Al4Co (I4/mmm), shear strain of +3.38% between the [110] and [001] directions by DFT-PBEsol → electrical resistivity at 300 K 8.5 micro-ohm cm
CdMgGe2P4 (I-4) by DFT-r2SCAN → density 3.793 g/cm³, average distance from each atom to its closest neighbor 2.387 angstrom, unit-cell parameter a 5.756 angstrom, c-axis lattice parameter 10.72 angstrom, avg. distance from Mg to its 4 NNs 2.529 angstrom, avg. distance from Cd to its 4 NNs 2.571 angstrom
SnGe2Si5 (P-42m), -1% uniaxial deformation along [001] by r2SCAN0 → theoretical VBM–CBM gap 1.32 eV
ZnIn2Se4 (P-42m), -1% biaxial strain in the (001) plane by HISS → V/N 26.8 Å3/atom [experimental value: unstrained ZnIn2Se4 (I-4): volume = 26.60 Å³/atom (diffraction)]
Ga5PdSc (P4/mmm) by DFT-PBEsol → single-crystal elastic constant C33 160.6 GPa, single-crystal elastic constant C44 39.67 GPa, polycrystalline Poisson's ratio ν (Hill average) 0.322, polycrystalline longitudinal sound velocity 4.528 km s⁻¹, transverse wave speed c_T in a polycrystalline solid 2.323 km s⁻¹, Θ_D (elastic) 301.7 K
LiInTe2 (P-3m1), +1.5% uniaxial strain along [11-20] by DFT (LDA) (remark: without LO-TO splitting) → highest optical phonon frequency at Γ 258 1/cm
CFC-12 (CCl2F2) (Fdd2), pressure: 6 GPa by HSE06+D3(BJ) (remark: without LO-TO splitting) → highest optical phonon frequency at Γ 1181 1/cm
PNO2F6 (Cmmm) by rVV10 → Voigt–Reuss–Hill shear modulus 9.33 GPa, VRH-averaged elastic modulus E 24.64 GPa, polycrystalline Poisson's ratio ν (Hill average) 0.320
Ga3BAsBi3 (Cm) by DFT (LDA) (remark: doubtful: it includes the strain energy of another functional's geometry) → mixing energy relative to Ga4AsBi3 and B4AsBi3 in the I-42m structure 44.10 meV per atom
CoFe2 (Cmmm) by PBEsol+SOC → DOS within ~0.2 eV of E_F 0.473 states/eV per atom, largest local spin magnetic moment μ_spin 2.640 Bohr magnetons, largest magnitude of the atomic orbital moment μ_L 0.071 Bohr magnetons
WPtSrO6 (P312) by DFT-PBEsol (remark: doubtful) → m_e* 2.49 m0
Mo3Si2 (P4/mbm) by DFT-HSE06 → theoretical VBM–CBM gap 0.00 eV
AgSn2Te3 (Immm), +3% uniaxial strain along [010], other dimensions held by DFT-PBEsol → DOS within ~0.2 eV of E_F 0.391 states/eV per atom, elastic strain energy 8.158 meV per atom, uniaxial stress (tension positive) 2.894 GPa
FeV2 (P-3m1) by MS2 → DOS within ~0.2 eV of E_F 0.406 states/eV per atom
Al2Bi2BaO7 (R32), +1.5% isotropic strain within the (0001) plane by DFT-PBEsol (remark: without LO-TO splitting) → highest optical phonon frequency at Γ 928 1/cm
CoAgSe2 (I-42d) by HSEsol → DOS within ~0.2 eV of E_F 0.368 states/eV per atom, spin polarization around the Fermi energy -34.77 %, largest local spin magnetic moment μ_spin 2.565 Bohr magnetons
YScCuIn (F-43m) by TPSS → DOS within ~0.2 eV of E_F 0.884 states/eV per atom, Fermi velocity averaged over the Fermi surface 2.281 10⁵ m/s
Pt3Al (Pm-3m), -1.5% uniaxial strain along [111] by DFT-r2SCAN → wavenumber of the lowest-lying optical phonon at the Brillouin zone centre (negative if imaginary) 96.60 1/cm
zircon-type hafnium orthosilicate, +3% isotropic strain within the (001) plane by DFT-PBEsol → elastic strain energy 21.99 meV per atom, average in-plane stress (tensile positive) 10.16 GPa
AgPtLa2 (P4/mmm), lattice parameters set to Y2PtAg values by DFT-r2SCAN → average distance from each atom to its closest neighbor 3.049 angstrom, average La-site bond length (14 nearest neighbors) 3.281 angstrom
HfHgLaAs3 (P2_1/m) by DFT (LDA) → DOS within ~0.4 eV of E_F 0.275 states/eV per atom
FeSc5Po6 (P-31m) by DFT-HSE06 (remark: not the ground state) → V/N 27.8 Å3/atom
InScYN3 (P3m1), -2% isotropic strain within the (0001) plane by DFT-PBEsol → V/N 12.3 Å3/atom
Al3Ga2Sb2As3 (Cm), -0.5% biaxial strain in the (001) plane by DFT-HSE06 → first-shell Ga bond distance (max.) 2.628 angstrom, ε_⊥ (normal to the (001) plane) 0.370 %
Cu2Si2S3O3 (Pmm2) by PBEsol+DMFT → theoretical VBM–CBM gap 0.00 eV
VTiGe (P4/nmm) by optB88-vdW (remark: doubtful: it includes the strain energy of another functional's geometry) → enthalpy of formation -0.51 eV per atom
Ti2Ta2GeSi (P4mm) by r2SCAN+SOC → V/N 15.8 Å3/atom
ZnCuCa2O4 (P4/mmm) by DFT-PBEsol → DOS within ~0.2 eV of E_F 0.088 states/eV per atom
TiMg2Se4 (Fd-3m), pressure: 1.5 GPa by PBEsol+U → V/N 22.8 Å3/atom
MgAu2Hf (P4/mmm) by r2SCAN-L → theoretical VBM–CBM gap 0.00 eV
Ta2CSi (Pmc2_1) by vdW-DF3-opt2 → enthalpy of formation -0.18 eV per atom
AgAu2W (P4/mmm) by DFT-PBEsol → ⟨ρλ⟩ (orientational average) 9.567 10⁻¹⁶ Ω m², ρ_0λ within the basal plane 7.897 10⁻¹⁶ Ω m², c-axis resistivity–mean free path product 16.58 10⁻¹⁶ Ω m², polycrystalline Poisson's ratio ν (Hill average) 0.373, polycrystalline longitudinal sound velocity 3.854 km s⁻¹, transverse wave speed c_T in a polycrystalline solid 1.736 km s⁻¹